Computed values

* Sr2MgPBi (space group P4/mmm, no. 123): r²SCAN calculated density 4.451 g/cm^3, average nearest-neighbour interatomic distance 2.888 Å, cell length a 5.827 Å, cell parameter along the c axis 4.829 Å, average Mg-site bond length (2 nearest neighbors) 2.415 Å
* Rb2NaSbO4 (space group I-4, no. 82), in the K2NaSbO4 lattice: HSE (remark: doubtful: it relaxed to a cell whose proportions differ from the given one's by over 8%) calculated VBM–CBM gap 4.57 eV
* Fe2PtPd2Ni2 (space group C2/m, no. 12): GGA-PBEsol formation enthalpy -0.07 eV atom⁻¹
* RbMnSb (space group P4/nmm, no. 129): BEEF-vdW mean atomic volume 32.8 Å³ per atom; vs lab value: volume = 31.60 Å³/atom (diffraction)
* Cu2GaAlO2Se2 (space group C2, no. 5): r²SCAN formation enthalpy -1.09 eV atom⁻¹
* InGa2Al3As6 (space group R3, no. 146): GFN1-xTB (tight binding) K_0 62 GPa
* AlGaS2Te (space group Pmm2, no. 25), +4.5% shear deformation between [100] and [001]: GGA-PBEsol (remark: doubtful) hole effective mass (harmonic mean over directions) 1.761 m_e
* YGa2 (space group Cmcm, no. 63): r²SCAN mean atomic volume 21.4 Å³ per atom; vs lab value: YGa2 (P6/mmm): volume = 21.05 Å³/atom (diffraction)
* C10H8 (space group P21/c), at 1 GPa: r2SCAN+D3(BJ) hole effective mass (harmonic mean over directions) 2.026 m_e
* C6H8B2O4 (space group P-1, no. 2): r2SCAN+D3(BJ) mean atomic volume 8.7 Å³ per atom; vs lab value: volume = 9.30 Å³/atom (293 K, diffraction)
* BaAsO3 (space group Fm-3m, no. 225): HSE calculated E_g (direct) 2.757 eV
* AuCu2Li (space group I-4m2, no. 119), +2.4% biaxial (110) strain at constant perpendicular cell length: GGA-PBEsol average DOS within approximately ±0.2 eV of the Fermi level 0.270 states/eV per atom, mean Fermi speed 9.651 10⁵ m/s, E(ε) − E(0) 11.45 meV atom⁻¹, average in-plane normal stress (+ tensile, − compressive) 5.556 GPa
* YAg2Si2 (space group I4/mmm, no. 139): HSE formation enthalpy -0.43 eV atom⁻¹
* C8H7BrO2 (space group P-1, no. 2), under 4 GPa: HSE06+D3(BJ) (remark: doubtful: the cell isn't fully relaxed) mean atomic volume 8.7 Å³ per atom; vs lab value: C8H7BrO2 (P-1) at ambient pressure: volume = 10.70 Å³/atom (173 K, diffraction)
* BaAs2F8 (space group C2/m, no. 12): HSE06+D3 calculated E_g (direct) 6.200 eV
* C4H11NO2 (space group P2_1/c, no. 14), under 4.5 GPa: LDA electron effective mass 1.30 m_e